Computed values

crystal  space group  case  lab value  theory  result
Zr3NiO  Cmcm  -  -  PBEsol  density of states within about 0.4 eV of the Fermi level 0.685 states/eV per atom
HfZr5As8  I-4  -  -  r²SCAN  density of states within about 0.4 eV of the Fermi level 0.201 states/eV per atom; highest zone-centre vibration of the computed cell 220.3 cm⁻¹; energy of mixing from Hf3As4 and Zr3As4 in the I-43d structure -0.091 meV/atom
cubic WSTe  F-43m  on the lattice of SnSTe  -  r²SCAN  density of states within about 0.4 eV of the Fermi level 0.828 states/eV per atom
monoclinic Y2ScPt6Pd3  C2/m  -0.75% biaxial strain in the (010) plane  -  LDA  density of states within about 0.4 eV of the Fermi level 0.692 states/eV per atom
tetragonal Co4Pt  I4/m  -  -  GAM  density of states within about 0.4 eV of the Fermi level 1.151 states/eV per atom; spin polarisation near the Fermi level -76.00 %; largest spin moment on one atom 1.918 μB
monoclinic Zr6Al3CN2  C2/m  -  -  optB88-vdW  density of states within about 0.4 eV of the Fermi level 0.377 states/eV per atom
Cd2Gd2NiPtGe4  C222  -  -  PBEsol+SOC  density of states within about 0.4 eV of the Fermi level 0.667 states/eV per atom; largest spin moment on one atom 6.718 μB; largest orbital moment on one atom, in size 0.120 μB
L12-ordered Fe3Pt  -  -  ordered moment = 2.7 μB (for Fe)  PBEsol+SOC  density of states within about 0.4 eV of the Fermi level 1.165 states/eV per atom; largest spin moment on one atom 2.704 μB; largest orbital moment on one atom, in size 0.085 μB